Simulation summary

CsCl-type NiGa by r2SCAN+rVV10 -> formation energy -0.38 eV per atom; vs measured: formation enthalpy -91 kJ/mol (B2)
LaPdBi in F-43m by HSE06+D3 -> lattice constant a 6.773 Å; vs measured: a = 6.82 Å
pyrochlore lanthanum hafnate in Fd-3m by HSE (remark: without LO-TO splitting) -> highest zone-center phonon 761 cm⁻¹; vs measured: highest zone-centre phonon 755 cm⁻¹ (pyrochlore, powder, highest Raman-active mode, F2g, Raman spectroscopy)
Ni2MnGa in Fm-3m by GGA-PBE -> formation energy -0.27 eV per atom; vs measured: formation enthalpy -119.2 kJ/mol, or -0.3089 eV/atom (298 K, direct reaction calorimetry)
tenorite (cupric oxide) by revPBE (remark: the same as without the splitting, since it is a metal in revPBE) -> highest phonon at Γ with LO-TO splitting 505 cm⁻¹
NiSO4·H2O in C2/c by r2SCANh -> volume 9.5 Å³ per atom; vs measured: volume 9.53 Å³/atom (diffraction)
V5Si3 in I4/mcm by r2SCAN0 -> magnetic moment 0.00 μB per atom
BaEu2ZnO5 in Pnma by GGA-PBEsol -> volume 14.1 Å³ per atom; vs measured: volume 14.48 Å³/atom (diffraction)
double perovskite barium yttrium tantalate in Fm-3m by r2SCAN+D4 -> lattice constant a 8.444 Å; vs measured: a = 8.435 Å (diffraction)
Sc5Si3 in P6_3/mcm by vdW-DF2 -> volume 20.4 Å³ per atom
boron carbide in Cm, on the r2SCAN structure by r2SCAN's gap plus its shift to 300 K, by r2SCAN's harmonic phonons, and in part a learned potential's expansion of a structure that it relaxed and DFT didn't -> calculated band gap 2.99 eV; vs measured: B4C (rhombohedral, R-3m): band gap 2.1 eV (298 K, listed as direct)
cubic Laves phase ytterbium dialuminide by vdW-DF3-opt2 -> lattice constant a 7.821 Å; vs measured: a = 7.884 Å (powder XRD)
nickel phosphorus trisulfide in C2/m by r2SCAN-L -> calculated least direct gap 1.39 eV; vs measured: optical gap 1.6 eV (monoclinic)
NaBa2Cu3S5 in C2/m by r2SCAN0 -> calculated least direct gap 3.04 eV
Co2FeSi in Fm-3m by r2SCAN+D3 -> volume 10.8 Å³ per atom
tetragonal thallium monosulfide in I4/mcm by r2SCAN-L -> calculated least direct gap 1.26 eV; vs measured: TlS (TlS II, α-NaFeO2 type, R-3m): optical gap 1.0 eV (298 K, high-pressure phase retained at ambient pressure, uncertainty 0.1 eV, optical absorption)
C14 HfMn2 in P63/mmc by HSE06+D3 -> lattice constant a 5.283 Å, lattice constant c 8.470 Å; vs measured: a = 5.007, c = 8.237 Å (MgZn2 type (C14))
cadmium silicon phosphide in I-42d by r²SCAN (remark: the highest polar mode's) -> TO phonon at Γ 477 cm⁻¹
orthorhombic Ag8SnSe6 by BLYP (remark: it relaxed far from the starting structure) -> calculated band gap 0.00 eV; vs measured: optical gap 0.83 eV (β', 295 K, absorption edge)
hcp terbium by vdW-DF2 -> volume 33.8 Å³ per atom; vs measured: volume 32.13 Å³/atom (diffraction)
defect chalcopyrite cadmium indium telluride by r²SCAN -> formation energy -0.51 eV per atom
Ba2YGaTe5 in Cmc2_1 by GGA-PBE -> formation energy -1.32 eV per atom
tetragonal bismuth oxyiodide in P4/nmm, on the r2SCAN+rVV10 structure by PBE0 -> calculated least direct gap 3.29 eV; vs measured: smallest direct gap 1.94 eV (298 K, optical absorption)
L21 Ru2TiGe by GGA-PBEsol -> volume 13.6 Å³ per atom